How well do first-principles methods describe cubic double perovskite Ba2ZnReO6?

Lattice constant a: experiment: 8.115 Å (295 K, powder X-ray diffraction); 8.106 Å (300 K, synchrotron X-ray powder diffraction); 8.09 Å (90 K, synchrotron X-ray powder diffraction) | calculated: DFT (PBE) 8.184 Å; r2SCAN meta-GGA 8.1 Å
Net moment: experiment: 0.024 μB (saturation moment per atom, powder, 2 K, SQUID magnetometry) | calculated: DFT (PBE) 0.099 μB/atom; DFT (PBEsol) 0.091 μB/atom; MS2 0.1 μB/atom; r2SCAN meta-GGA 0.1 μB/atom